Calculated properties

| Crystal | Space group | System | expt. | Theory | Remark | Result |
|---|---|---|---|---|---|---|
| Ba₂AuO₂Cl | R-3m | - | - | PBEsol | - | ΔH_f -2.1 eV atom⁻¹ |
| PdSe₂ | P2₁/c | +2% (001) biaxial strain, out-of-plane dimension fixed | unstrained PdSe2 (orthorhombic puckered pentagonal layered, Pbca): highest zone-centre phonon 271.5 cm⁻¹ (300 K, Raman) | rVV10 | without LO-TO splitting | highest phonon wavenumber at q = 0 (without LO–TO splitting) 229 1/cm |
| SiO₂ | P2₁/c | -2.4% (001) biaxial strain, out-of-plane dimension fixed | unstrained SiO2 (rutile (stishovite), P42/mnm): highest zone-centre phonon 967 cm⁻¹ (Raman scattering) | r²SCAN | without LO-TO splitting | highest phonon wavenumber at q = 0 (without LO–TO splitting) 1196 1/cm |
| Si₄C₃Ge | P-43m | +3% (001) biaxial strain, out-of-plane dimension fixed | - | PBEsol | - | total energy per atom referenced to zero strain 25.24 meV per atom; mean biaxial stress (tension positive) 10.10 GPa |